Computed values

[DFT-PBEsol] monoclinic Hg₂Mn₂SeTe₃ in Cm (remark: doubtful: it relaxed to a cell whose proportions differ from the given one's by over 8%): atomic volume = 31 Å³ per atom
[SevenNet-l3i5 (machine-learned potential)] tetragonal Fe₅Mn₂Ti in I4/mmm, -3% biaxial strain in the (001) plane: atomic volume = 11 Å³ per atom
[DFT-PBEsol] PbCd4Te5 in Imm2: atomic volume = 37 Å³ per atom
[SOGGA11] Mg5Sc3 in I4/mmm: atomic volume = 25 Å³ per atom
[DFT-PBEsol] orthorhombic Au₅CaSi₂ in Immm, +1% uniaxial strain along [010]: atomic volume = 19 Å³ per atom
[r2SCAN+rVV10] tetragonal CuTa₅ in P4/mmm: atomic volume = 17 Å³ per atom
[DFT-HSE06] tetragonal CdMgSe₂ in P4/mmm: atomic volume = 22 Å³ per atom
[PET-OMat-S (machine-learned potential)] orthorhombic Cu₂MnPd₄Pt₂ in Imm2: atomic volume = 15 Å³ per atom
[DFT-r2SCAN] orthorhombic AuRbTe₂Zn in Cmme, +2.4% biaxial strain in the (010) plane: atomic volume = 35 Å³ per atom
[r2SCAN+D3(BJ)] orthorhombic Cu₂O₅Sr₂ in Pbam, -2% uniaxial strain along [001]: atomic volume = 12 Å³ per atom
[DFT-r2SCAN] orthorhombic Ir₂Nb₃Zr₃ in Pmm2: atomic volume = 18 Å³ per atom
[HSE06+D3(BJ)] monoclinic Cl₄H₂Si₂ in P2₁/c: atomic volume = 23 Å³ per atom
[MACE-MPA-0 (machine-learned potential)] hexagonal AlCW₂ in P6₃/mmc: atomic volume = 13 Å³ per atom
[DFT-HSE06] tetragonal Al₆MoNb in P4/mmm, -3% uniaxial strain along [001]: atomic volume = 15 Å³ per atom
[PET-MAD-S 1.6 (machine-learned potential)] Sr2CdGeN in P21/m, -3% biaxial strain in the (001) plane: atomic volume = 24 Å³ per atom
[DFT-PBEsol] orthorhombic Pb₂S₃Zn in Amm2: atomic volume = 23 Å³ per atom
[DFT-PBEsol] monoclinic La₂LiNbO₆ in P2₁/c, +0.5% uniaxial strain along [001]: atomic volume = 13 Å³ per atom
[rVV10] orthorhombic BrC₇F₄N in Pna2₁, at 2 GPa: atomic volume = 12 Å³ per atom; vs experimental value: BrC7F4N (Pna21) at ambient pressure: volume 14.34 Å³/atom (180 K, diffraction)
[DFT (LDA)] cubic BaBiCaO₆Sn in F4̄3m, at 3 GPa: atomic volume = 14 Å³ per atom
[PET-MAD-S 1.6 (machine-learned potential)] orthorhombic Al₅AuMoTa in Pmm2: atomic volume = 15 Å³ per atom
[DFT-HSE06] MgCd3SeSTe2 in Cm: atomic volume = 30 Å³ per atom
[DFT-r2SCAN] orthorhombic CsO₂Rb in Aem2, C2 order with 50% unlike pairs: atomic volume = 24 Å³ per atom
[BEEF-vdW] TaRh2Al in P4/mmm, -2% uniaxial strain along [110]: atomic volume = 15 Å³ per atom
[EAM (force field)] W2Mo5 in I4/mmm: atomic volume = 16 Å³ per atom